UCd in P4/mmm; DFT (r2SCAN); volume 22 Å³ per atom
PbFCl-type BaFI; WC; volume 28 Å³ per atom; vs experimental value: volume = 28.74 Å³/atom (diffraction)